First-principles data

V5MoSi2 (space group P-4m2, #115) by PET-MAD-S 1.6 (machine-learned potential) => K0 202 GPa
barium oxide (BaO) (space group P6_3/mmc, #194), initial structure: wurtzite by PET-OMAD-S (machine-learned potential) => K0 59 GPa; vs experiment: BaO (Fm-3m): bulk modulus = 75.4 GPa
Hf3PtSe8 (space group P-3m1, #164) by HSE06+D3(BJ) => K0 48 GPa
Pb2Ge3 (space group R3m, #160) by PET-OMAD-S (machine-learned potential) => K0 43 GPa